PBEsol run on Ti₂PbCaO₆ (space group P4/mmm, #123) finished: cell parameter a = 3.881 Å, c = 7.772 Å, crystal density = 6.227 g/cm3, mean nearest-neighbor separation = 2.089 Å
PBEsol run on Bi₃LaO₈ (space group Cm, #8) finished: cell parameter a = 15.43 Å, b = 4.137 Å, c = 5.588 Å, crystal density = 8.323 g/cm3, mean nearest-neighbor separation = 2.135 Å, lattice parameter β (conventional cell) = 90.48 degrees
PBE run on Pr7Ni5In6Ge3 (space group P-6) finished: cell parameter a = 11.49 Å, c = 4.180 Å
PBEsol run on AsTaO₄ (space group Cmmm, #65), at 1.5 GPa finished: cell parameter a = 6.713 Å, b = 6.866 Å, c = 3.102 Å, crystal density = 7.430 g/cm3, mean nearest-neighbor separation = 2.000 Å, shortest Ta–neighbor distance in the first coordination shell = 1.959 Å
PBE+U run on Co₃BiZn₂O₈ (space group R3̄m, #166) finished: cell parameter a = 6.060 Å, c = 15.50 Å
PBE run on Ti4Ni3P8 (space group P-4m2), -2.4% biaxial strain in the (001) plane finished: cell parameter a = 3.399 Å, c = 17.31 Å, crystal density = 5.109 g/cm3, mean nearest-neighbor separation = 2.367 Å, shortest Ni–neighbor distance in the first coordination shell = 2.178 Å, maximum first-shell bond length around nickel = 2.404 Å
PBEsol run on tetragonal perovskite potassium niobate finished: cell parameter a = 3.970 Å, c = 4.060 Å, crystal density = 4.670 g/cm3, mean nearest-neighbor separation = 2.097 Å; vs expt.: a = 3.997, c = 4.063 Å (tetragonal); KNbO3 (perovskite type): density = 4.62 g/cm³ (X-ray cell volume)
LDA run on PtNi (space group R3̄m, #166) finished: cell parameter a = 2.664 Å, c = 12.44 Å, crystal density = 16.54 g/cm3, mean nearest-neighbor separation = 2.581 Å, minimum distance from Pt to any other atom = 2.581 Å
PBEsol run on Na₃SbAs₂Cl₂ (space group Fmm2, #42), at 4.5 GPa finished: cell parameter a = 8.918 Å, b = 11.35 Å, c = 6.553 Å, crystal density = 4.119 g/cm3, mean nearest-neighbor separation = 2.756 Å, shortest Na–neighbor distance in the first coordination shell = 2.761 Å
r²SCAN run on FeRbCl₃ (space group P6₃/mmc, #194), under biaxial strain of -2% in the (0001) plane finished: cell parameter a = 6.971 Å, c = 5.932 Å, crystal density = 3.294 g/cm3, mean nearest-neighbor separation = 2.672 Å, shortest Cl–neighbor distance in the first coordination shell = 2.469 Å, maximum first-shell bond length around chlorine = 2.469 Å; vs expt.: unstrained FeRbCl3 (CsNiCl3 type, P63/mmc): a = 7.06, c = 6.02 Å
PBEsol run on PtPdZrHfSi₂ (space group Pmc2₁, #26), under biaxial strain of +0.8% in the (010) plane finished: cell parameter a = 3.897 Å, b = 7.492 Å, c = 6.604 Å, crystal density = 10.81 g/cm3, mean nearest-neighbor separation = 2.561 Å, shortest Pd–neighbor distance in the first coordination shell = 2.459 Å
PBE run on PtNi3Si4 (space group Pm), at 7.5 GPa finished: cell parameter a = 5.210 Å, b = 3.396 Å, c = 5.657 Å, crystal density = 8.021 g/cm3, mean nearest-neighbor separation = 2.297 Å, shortest Pt–neighbor distance in the first coordination shell = 2.368 Å
r2SCAN+D3(BJ) run on Mo3ReS6Se2 (space group P3m1) finished: cell parameter a = 3.191 Å, c = 24.96 Å, crystal density = 6.219 g/cm3, mean nearest-neighbor separation = 2.419 Å, shortest S–neighbor distance in the first coordination shell = 2.362 Å, maximum first-shell bond length around sulfur = 2.408 Å
r²SCAN run on ZrCuSiAs-type MnLaAsO, at 4 GPa finished: cell parameter a = 4.068 Å, c = 8.847 Å, crystal density = 6.461 g/cm3, mean nearest-neighbor separation = 2.439 Å, average distance from the As site to its 4 nearest neighbors = 2.514 Å; vs expt.: MnLaAsO (ZrCuSiAs type tetragonal, P4/nmm) at ambient pressure: a = 4.12, c = 9.046 Å (300 K, powder x-ray diffraction)
PBE run on GaCoTm (space group Pnma, #62) finished: cell parameter a = 6.623 Å, b = 4.107 Å, c = 7.557 Å
PBE run on NiFeC₂O₆ (space group R3̄, #148) (remark: not the ground state) finished: cell parameter a = 4.681 Å, c = 15.11 Å, crystal density = 4.075 g/cm3, mean nearest-neighbor separation = 1.463 Å
PBE+U run on CuMn₃Rb₄F₁₂ (space group Amm2, #38) finished: cell parameter a = 4.282 Å, b = 8.542 Å, c = 17.01 Å
PBE run on Ru₂NbZrSi₂ (space group Pm, #6), -1% strain applied along the [100] axis finished: cell parameter a = 6.539 Å, b = 3.759 Å, c = 11.28 Å, crystal density = 7.952 g/cm3, mean nearest-neighbor separation = 2.545 Å, shortest Nb–neighbor distance in the first coordination shell = 2.674 Å
PBEsol run on anti-K2NiF4-type Bi₂Ca₄O, -1.5% strain applied along the [001] axis finished: cell parameter a = 4.714 Å, c = 16.12 Å, crystal density = 5.511 g/cm3, mean nearest-neighbor separation = 2.662 Å, shortest Bi–neighbor distance in the first coordination shell = 3.172 Å, maximum first-shell bond length around bismuth = 3.350 Å; vs expt.: unstrained Bi2Ca4O (I4/mmm): a = 4.719 Å
r²SCAN run on Ru₆ThLaB₄ (space group P6/mmm, #191) finished: cell parameter a = 5.539 Å, c = 6.109 Å, crystal density = 10.44 g/cm3, mean nearest-neighbor separation = 2.350 Å, shortest Ru–neighbor distance in the first coordination shell = 2.208 Å, maximum first-shell bond length around ruthenium = 2.214 Å
PBEsol run on AlBSb₂, sheet finished: cell parameter a = 3.979 Å, b = 7.166 Å, mean nearest-neighbor separation = 2.250 Å, geometric thickness (center to center of the outermost atoms) = 0.000 Å
PBEsol run on tetragonal PbTiO3 (space group P4mm), +1.6% biaxial strain in the (001) plane finished: cell parameter a = 3.937 Å, c = 4.047 Å, crystal density = 8.022 g/cm3, mean nearest-neighbor separation = 2.016 Å, shortest Pb–neighbor distance in the first coordination shell = 2.530 Å, maximum first-shell bond length around lead = 2.812 Å; vs expt.: unstrained PbTiO3 (macedonite, P4mm): a = 3.898, c = 4.151 Å; unstrained PbTiO3 (tetragonal, P4mm): density = 7.94 g/cm³ (calculated from crystal structure)
PBE run on WRu (space group P4/mmm) finished: cell parameter a = 2.798 Å, c = 3.834 Å, crystal density = 15.76 g/cm3, mean nearest-neighbor separation = 2.755 Å
PBE+D3(BJ) run on GeGa4Te7 (space group P-3m1) finished: cell parameter a = 4.084 Å, c = 21.51 Å, crystal density = 6.654 g/cm3, mean nearest-neighbor separation = 2.804 Å
r²SCAN run on SnNiCe (space group P6₃/mmc, #194) finished: cell parameter a = 4.450 Å, c = 7.696 Å, crystal density = 7.991 g/cm3, mean nearest-neighbor separation = 2.782 Å, shortest Sn–neighbor distance in the first coordination shell = 2.569 Å, maximum first-shell bond length around tin = 2.569 Å
PBEsol run on InSc₃YN₅ (space group R3m, #160) finished: cell parameter a = 3.258 Å, c = 39.41 Å, crystal density = 5.620 g/cm3, mean nearest-neighbor separation = 2.276 Å
PBE run on LiSbTe₂ (space group R3̄m, #166) finished: cell parameter a = 4.341 Å, c = 21.14 Å, crystal density = 5.541 g/cm3, mean nearest-neighbor separation = 3.048 Å, shortest Sb–neighbor distance in the first coordination shell = 3.097 Å, maximum first-shell bond length around antimony = 3.097 Å
PBEsol run on NiCo₄Fe₅ (space group R3̄m, #166), under biaxial strain of +1.5% in the (0001) plane finished: cell parameter a = 4.018 Å, c = 24.02 Å, crystal density = 8.511 g/cm3, mean nearest-neighbor separation = 2.394 Å, shortest Ni–neighbor distance in the first coordination shell = 2.416 Å, maximum first-shell bond length around nickel = 2.460 Å
LDA run on AlGaAsSb (space group R3m, #160) finished: cell parameter a = 4.141 Å, c = 20.34 Å, crystal density = 4.840 g/cm3, mean nearest-neighbor separation = 2.488 Å
PBE run on Ga7CCl12 (space group R-3) finished: cell parameter a = 13.01 Å, c = 9.092 Å, crystal density = 3.457 g/cm3, mean nearest-neighbor separation = 2.407 Å, shortest C–neighbor distance in the first coordination shell = 2.339 Å, maximum first-shell bond length around carbon = 2.339 Å
PBEsol run on HfTiGeSi3 (space group C2) finished: cell parameter a = 4.938 Å, b = 8.442 Å, c = 5.022 Å, crystal density = 6.977 g/cm3, mean nearest-neighbor separation = 2.596 Å, lattice parameter β (conventional cell) = 119.4 degrees
PBEsol run on AlMo₂N₃ (space group P3̄m1, #164), at 1.5 GPa finished: cell parameter a = 2.817 Å, c = 8.040 Å, crystal density = 7.841 g/cm3, mean nearest-neighbor separation = 2.079 Å, average distance from the Al site to its 6 nearest neighbors = 1.987 Å